Calculated properties

cubic Laves phase HfW2 was studied in PET-OMAD-S (machine-learned potential), where its Hill shear modulus equals 81.19 GPa, its VRH Young's modulus equals 216.3 GPa, its elastic stiffness coefficient c11 equals 309.2 GPa, its elastic stiffness coefficient c12 equals 167.2 GPa, its elastic stiffness coefficient c44 equals 88.76 GPa and its isotropic Poisson ratio (VRH) equals 0.332.
RuNi8 in I4/mmm, no. 139 was studied in DFT-PBEsol, where its magnetization M equals 0.61 Bohr magnetons per atom.
Within MACE-MPA-0 (machine-learned potential), Rh3Ni7 in C2/m, no. 12 is found to have a Hill shear modulus of 94.45 GPa, a VRH Young's modulus of 246.9 GPa, an isotropic Poisson ratio (VRH) of 0.307, a speed of sound (longitudinal, polycrystalline) of 5.853 km/s, a transverse elastic wave velocity in the polycrystal of 3.088 km/s and a θ_D from the mean sound velocity of 448.2 K.
CN2OSe2 in P212121, no. 19 was studied in r²SCAN+D3(BJ), where its median optical transition energy equals 5.582 eV.
SnO in Pmn21, no. 31 (-1.5% biaxial strain in the (100) plane) was studied in r²SCAN+D3(BJ), where its V/N equals 18.7 Å^3/atom. As measured, unstrained SnO (P4/nmm) has a volume of 18.13 Å³/atom (296 K, diffraction).
Pt4NiAl2Ru3 in Amm2, no. 38 (on the lattice of Pt4NiAl2Co3) was studied in DFT-PBEsol, where its average nearest-neighbor distance equals 2.571 Å and its ⟨d_NN⟩ (Ru site, 12-fold coordination) equals 2.636 Å.
Ca3HfMoO7 in I4mm, no. 107 was studied in WC (remark: doubtful: it includes the strain energy of another functional's geometry), where its formation energy equals -2.98 eV per atom.
Within DFT-r2SCAN, Sc4Si2N in I4/mmm, no. 139 is found to have a V/N of 18.1 Å^3/atom.
TiNi2 in Immm, no. 71 was studied in MEAM (force field) (remark: doubtful: it relaxed to a cell whose proportions differ from the given one's by over 8%; without LO-TO splitting), where its top zone-centre optical mode equals 277 cm^-1.
Within OFR2, Hf6NO in P-3, no. 147 (remark: doubtful: it includes the strain energy of another functional's geometry) is found to have a formation energy of -1.26 eV per atom.
Within mBEEF, RhSn in C2/m is found to have a density of states N(E) averaged over approximately E_F ± 0.2 eV of 0.246 states/eV per atom and a Fermi velocity averaged over the Fermi surface of 4.770 10⁵ m/s.
Sn3HfSSe7 in Cm, no. 8 (+1% uniaxial strain along [010], other dimensions held) was studied in GW (G₀W₀@r²SCAN), where its theoretical minimum direct energy gap equals 1.108 eV.
PtNi3 in I4/mmm, no. 139 was studied in r²SCAN+rVV10, where its magnetization M equals 0.69 Bohr magnetons per atom. Experimentally, Ni0.75Pt0.25 (alloy) has a saturation moment per atom of 0.44 μB.
Within HSE06+D3, HfS3 in P21/m, no. 11 (+1.5% uniaxial strain along [100]) is found to have a V/N of 20.8 Å^3/atom.
C6H7NO3 in P21/m, no. 11 (at 1.5 GPa) was studied in HSE06+D3(BJ), where its theoretical energy gap equals 4.10 eV.
Within DFT-PBEsol, Ac2O3 in P-3m1, no. 164 (-3% biaxial strain in the (0001) plane) is found to have a theoretical energy gap of 3.40 eV.
MgLa2GeO6 in R-3 (-1% biaxial strain in the (0001) plane) was studied in DFT-r2SCAN, where its V/N equals 11.6 Å^3/atom.
Within WC, WTiIr2O8 in Cmm2, no. 35 (+1% biaxial strain in the (100) plane) is found to have a theoretical minimum direct energy gap of 0.659 eV.
CdZn4Se3Te2 in Cm, no. 8 was studied in DFT-HSE06, where its V/N equals 26.4 Å^3/atom.
NaRuBiSbO6 in R3 (+1.2% biaxial strain in the (0001) plane) was studied in CHGNet 0.3.0 (machine-learned potential), where its strain-induced change in total energy equals 1.647 meV per atom and its direction-averaged in-plane stress σ_ip (positive for tension) equals 1.761 GPa.
ZnCdHg4S2Se4 in Cm was studied in DFT-HSE06, where its formation energy equals -0.45 eV per atom.
Within DFT (LDA), NiPd2Fe in P4/mmm, no. 123 (+1% biaxial strain in the (001) plane) is found to have a density of states N(E) averaged over approximately E_F ± 0.2 eV of 0.890 states/eV per atom, a Fermi velocity averaged over the Fermi surface of 2.671 10⁵ m/s, a spin polarization near the Fermi level of -66.17 %, a highest spin magnetic moment among all atomic sites of 3.019 Bohr magnetons, a magnetocrystalline anisotropy per atom (positive favours an easy axis over an easy plane) of -0.064 meV per atom and a K_MCA (> 0 for an easy axis) of -0.784 MJ/m³.
Within PET-OMat-S (machine-learned potential), CrRuFeGa in F-43m, no. 216 (remark: without LO-TO splitting) is found to have a top zone-centre optical mode of 240 cm^-1.
MnNb2S4Se2 in P3m1 (spins alternating (10-10) planes) was studied in rVV10, where its mass density equals 4.699 g cm⁻³ and its average nearest-neighbor distance equals 2.492 Å.
Ca2Cu3PdGe2P2 in C2, no. 5 (+0.8% biaxial strain in the (001) plane) was studied in SevenNet-0 (machine-learned potential), where its strain-induced change in total energy equals 0.493 meV per atom and its direction-averaged in-plane stress σ_ip (positive for tension) equals 0.586 GPa.
Hf4WSe5Te5 in P3m1, no. 156 was studied in rev-vdW-DF2 (remark: doubtful: the average over energy may be far from the value at the Fermi level itself, and can even change the other way), where its density of states N(E) averaged over approximately E_F ± 0.4 eV equals 0.352 states/eV per atom.
L10 VRh was studied in M11-L, where its density of states N(E) averaged over approximately E_F ± 0.2 eV equals 1.125 states/eV per atom and its Fermi velocity averaged over the Fermi surface equals 4.283 10⁵ m/s.
EuZnIn in Imm2, no. 44 was studied in DFT-HSE06, where its density of states N(E) averaged over approximately E_F ± 0.2 eV equals 0.297 states/eV per atom, its spin polarization near the Fermi level equals 29.84 % and its highest spin magnetic moment among all atomic sites equals 7.040 Bohr magnetons.
Within EV93, TlMnF3 in Pm-3m, no. 221 (remark: doubtful) is found to have a harmonic average of the effective mass of holes over crystal directions of 3.408 m_e.
Within DFT-HSE06, Mo5Ge3 in I4/mcm, no. 140 (-1.5% uniaxial strain along [110]) is found to have a density of states N(E) averaged over approximately E_F ± 0.4 eV of 0.499 states/eV per atom.
Within evGW0@PBEsol, CO2 in P42/mnm (at 2 GPa) is found to have a theoretical energy gap of 10.73 eV.
Within TASK, Nb3SnC in Cmcm, no. 63 is found to have a density of states N(E) averaged over approximately E_F ± 0.2 eV of 0.545 states/eV per atom.